{"compound": "Ru3Ni2GeSi4", "space_group": "Amm2", "method": "GAM", "formation energy [eV/atom]": -0.95}
{"compound": "Rb2LiCdF6", "space_group": "Fm-3m", "system": "(001) plane strained biaxially by +1%, remaining dimensions unchanged", "method": "DFT-r2SCAN", "calculated band gap [eV]": 0.00}
{"compound": "CdB2O4", "space_group": "Cccm", "method": "DFT-PBEsol", "formation energy [eV/atom]": -2.03}
{"compound": "KAgCl3", "space_group": "R-3c", "method": "SCAN", "remark": "doubtful: it includes the strain energy of another functional's geometry", "formation energy [eV/atom]": -1.26}
{"compound": "Li2HfF6", "space_group": "P312", "expt.": "Li2HfF6 (P-31m): volume 11.06 Å³/atom (293 K, diffraction)", "method": "DFT-r2SCAN", "volume [Å³/atom]": 11.3}
{"compound": "Ba2TiTaO6", "space_group": "Fm-3m", "system": "external pressure of 4.5 GPa", "method": "DFT-PBEsol", "density of states within about 0.2 eV of the Fermi level [states/eV per atom]": 0.199}
{"compound": "ordered Hg0.5Cd0.5S0.5Te0.5", "space_group": "R3m", "system": "(0001) biaxial strain, ε = -1%", "method": "DFT-r2SCAN", "energy relative to the unstrained cell [meV/atom]": 1.642, "mean in-plane stress, positive in tension [GPa]": -0.790}
{"compound": "tetradymite-type Bi2Se2Te", "system": "(11-20) plane strained biaxially by +4.5%, remaining dimensions unchanged", "method": "rev-vdW-DF2", "electron effective mass [m_e]": 0.13}
{"compound": "W5Mo", "space_group": "P4/mmm", "method": "PET-MAD-S 1.6 (machine-learned potential)", "volume [Å³/atom]": 15.9}
{"compound": "IrRh6In", "space_group": "P4/mmm", "method": "DFT-PBEsol", "reflectance at 589 nm [%]": 77.13, "refractive index at 589 nm": 2.401, "refractive index at 193 nm": 0.985, "extinction coefficient at 193 nm": 1.887}
{"compound": "LuScTa2N4O2", "space_group": "Fmm2", "method": "r2SCAN+rVV10", "median energy of the optical transitions [eV]": 4.999}
{"compound": "Hf3Pt2FeAl3", "space_group": "P-62m", "method": "DFT-HSE06", "magnetic moment [μB/atom]": 0.13}